First-principles data

compound  symmetry  case  method  remark  result  measured
LaNi2B2C  I4/mmm, No. 139  -  DFT-r2SCAN  -  N(E) within ~0.4 eV of EF 0.335 states/eV per atom  -
MgPd5Cd2  I4/mmm, No. 139  -  GAM  doubtful: it relaxed to a cell whose proportions differ from the given one's by over 8%  calculated VBM–CBM gap 0.00 eV  -
Sr3MnN3  P6_3/m, No. 176  +1% (0001) biaxial strain, out-of-plane dimension fixed  PET-OMat-S (machine-learned potential)  -  strain energy 1.000 meV atom⁻¹; average in-plane stress (σxx + σyy)/2 (tensile > 0) 0.779 GPa  -
Rb2SnCl4I2  I4/mmm, No. 139  -  DFT-PBEsol  -  harmonic mean of the directional hole effective masses 1.049 m₀; 50th-percentile optical transition energy 7.225 eV  -
Cs2HAuBr6  I4/mmm, No. 139  -  DFT-HSE06  -  density 4.444 g cm⁻³; mean distance to the closest neighbouring atom 2.519 Å; a 8.147 Å; c-axis lattice parameter 10.62 Å; average Br-site bond length (first coordination sphere) 2.194 Å  -
Ca2Sb2O7  P21  -  DFT-PBEsol  doubtful: two programs disagree under PBEsol  calculated VBM–CBM gap 0.74 eV  Ca2Sb2O7 (orthorhombic, Imma): band gap 4.5 eV (powder, UV-vis diffuse reflectance)
K5PtAuO2  P4/mmm, No. 123  -  AM05  -  elastic tensor component C44 7.73 GPa; VRH Poisson's ratio 0.300; longitudinal sound speed in the polycrystalline material 3.395 km/s; polycrystalline shear wave velocity 1.816 km/s; Debye temperature from elastic wave velocities 199.3 K  -
ordered In0.75Al0.25P0.75As0.25  Amm2, No. 38  -  DFT-PBEsol  -  ΔHf -0.26 eV per atom  -